formula & space group & case & functional & remark & calculated energy gap [eV] & experiment \\
\hline
Zn₂RbBO₃Cl₂ & R32 & - & HSE06 & - & 5.54 & optical gap = 6.26 eV (UV absorption) \\
ZnSiPSb & Cc & biaxially strained by +0.75% in the (001) plane & LDA & - & 0.73 & - \\
Ta2AlC & R3m & - & HSE06 & - & 0.00 & Ta2AlC (211 MAX phase, P63/mmc): band gap = 0 eV (a metal, no gap) \\
Sb2O5 & Fdd2 & - & HSE06 & - & 2.74 & Sb2O5 (phase not stated): band gap = 3.0 eV (anodic passive film on the metal) \\
Ga₄MgP₄S & R3m & - & PBEsol & - & 1.27 & - \\
GaIn₄P₂Sb₃ & R3m & biaxially strained by +1% in the (0001) plane & HSE06 & - & 0.00 & - \\
GaMn₂Si & P4/mmm & - & HSE06 & - & 0.00 & - \\
AlB₂PAs₂ & Imm2 & - & HSE06 & - & 1.37 & - \\
Ti₅W & R32 & at the lattice parameters of WAl₅ & HSE06 & - & 0.00 & - \\
Li₂RbAs & R3̄m & - & HSE06 & - & 1.06 & - \\
SnPt₄Zr & F4̄3m & - & HSE06 & - & 0.00 & - \\
Ga₅AlRu₂Mn₄ & I4mm & - & PBEsol & not the ground state; doubtful: it relaxed to a cell whose proportions differ from the given one's by over 8% & 0.00 & - \\
Mg₂Pb₂S₃Se & Pmm2 & - & evGW0@r2SCAN & - & 1.74 & - \\
Pb₅SrTe₆ & C2/m & biaxially strained by +4.5% in the (010) plane & optB88-vdW & - & 1.03 & - \\
CuNiIr & I4mm & at a pressure of 5 GPa & HSE06 & - & 0.00 & - \\
SrCaSc4O8 & F-43m & +0.75% biaxial strain in the (110) plane & HSE06 & - & 5.41 & - \\